Computed values

r2SCAN+D4 gives neutral interstitial lithium in indium gallium aluminum oxide In2GaAlO6 (space group P-6m2, no. 187) (30-atom supercell, referenced to the pure elements) a defect formation energy of 0.87 eV.

DFT-PBEsol gives As substituting for Si (next to 2 Co and 2 Ni) in CoNi2Si6 (space group Immm) (1 in 24) a lattice constant a of 3.790 Å, a unit-cell edge length b of 5.368 Å, a cell length c of 11.40 Å, a mean dopant–neighbour distance over the 4 closest atoms of 2.358 Å and a relative change in volume per atom of 1.298 %.

DFT-PBE predicts that the (100) surface of GaAl2As3 (space group I-4m2) (10.0 Å film) has a conduction band minimum below the vacuum level of 4.43 eV.

SCAN gives the cesium manganese phosphide CsMn2P2 (space group I4/mmm, no. 139) an electronic DOS in a window of about ±0.4 eV centered on the Fermi energy of 0.579 states/eV per atom, a spin polarization P close to the Fermi level of -22.42 % and a maximum local spin moment of 2.266 Bohr magnetons. When it is measured, the ordered moment is 2.94 μB (for Mn, 3.5 K, neutron powder diffraction).

DFT-PBE gives a neutral Ga vacancy (site 2 of 3) in Ga3AlAs4 (space group P3m1) (32-atom cell) (remark: doubtful: the moment doesn't fit the electron count, so bands are partly filled on this k-mesh) a total spin moment per cell of 0.773 Bohr magnetons and a maximum local spin moment of 0.125 Bohr magnetons.

DFT (LDA) gives a two-dimensional (2D) nanosheet of cadmium chloride (CdCl2) (space group P-4m2, no. 115) (4-layer) an IP of 7.97 eV.

HSE06@PBE predicts that SnGeO4 (space group Cmmm) has a calculated max. energy gap near E_F of 2.434 eV and a calculated HOMO-LUMO energy gap ΔE_HL of 2.434 eV.

HSE03 gives a slab cut parallel to the (010) plane of titanium monosilicide (TiSi) (approximately 7 Å thick, with Al on the outermost Si sites) a calculated band gap of 0.00 eV.

DFT-r2SCAN gives the (001) face of cubic V4GaS8 (film thickness 4.8 Å) (remark: doubtful) a conduction band minimum below the vacuum level of 5.06 eV.

DFT-PBEsol predicts that Sc4In2AlGa3N10 (space group Cm, no. 8) has a D_calc of 6.129 g/cm^3, a ⟨d_NN⟩ of 2.169 Å, a lattice constant a of 25.35 Å, a unit-cell edge length b of 3.119 Å, a cell length c of 5.399 Å and an angle between the a and c axes of the conventional cell of 94.09 deg.

PET-OMat-S (machine-learned potential) predicts that the tungsten molybdenum carbide WMoC (space group P2_12_12, no. 18) has a lowest optical phonon frequency at Γ (imaginary shown as negative) of 112.5 cm-1.

DFT-PBE gives the barium tin lead oxide Ba4SnPbO8 (space group P2/m, no. 10) a D_calc of 6.662 g/cm^3, a ⟨d_NN⟩ of 2.324 Å, a lattice constant a of 6.531 Å, a unit-cell edge length b of 3.573 Å, a cell length c of 10.71 Å and an angle between the a and c axes of the conventional cell of 90.25 deg.